Computed values

Experimentally, WO2 (P21/c) has a volume of 11.09 Å³/atom (diffraction). We ran DFT-PBEsol on rutile WO2 [P42/mnm] and found that its V/N is 11 Å³/atom.
When unstrained Fe2SiO4 (Fd-3m) is measured, the volume is 9.98 Å³/atom (293 K, diffraction). We ran DFT-PBE on ahrensite (Fe2SiO4) (ε_biax = +3% in the (001) plane) and found that its V/N is 10 Å³/atom.
We ran DFT-PBE on monoclinic ordered Mg0.75Zn0.25O [No. 12] and found that its V/N is 10 Å³/atom.
When Ge3Sn3N8 [R3] is calculated with DFT-PBE, the V/N is 13 Å³/atom.
When orthorhombic ordered Sn0.2Si0.3Ge0.5 [No. 44] (ε_biax = +2% in the (001) plane) is calculated with GFN1-xTB (tight binding), the V/N is 25 Å³/atom.
When monoclinic Co4NiPtCu2 [No. 10] is calculated with DFT-PBEsol, the V/N is 11 Å³/atom.
When orthorhombic ordered Mg0.2Cd0.4Zn0.4Te [No. 44] (ε_biax = -1% in the (001) plane) is calculated with PET-OMAD-S (machine-learned potential), the V/N is 31 Å³/atom.
When CuAl3 [P63/mmc] is calculated with DFT-PBE, the V/N is 15 Å³/atom.
We ran GFN1-xTB (tight binding) on orthorhombic PtNi3Si4 [No. 36] (uniaxial strain ε = +1.6% along [010]) (remark: doubtful: it relaxed to a cell whose proportions differ from the given one's by over 8%) and found that its V/N is 15 Å³/atom.
When rhombohedral SnGeBi2Se5 [No. 160] is calculated with rev-vdW-DF2, the V/N is 28 Å³/atom.
We ran DFT-PBEsol on monoclinic TaW6Mo [No. 10] (ε_biax = -1% in the (001) plane) and found that its V/N is 16 Å³/atom.
As measured, unstrained AlF3 (R-3c) has a volume of 10.92 Å³/atom (diffraction). When AlF3 [Pm-3m] (-3% biaxial strain in the (001) plane) is calculated with DFT-PBEsol, the V/N is 11 Å³/atom.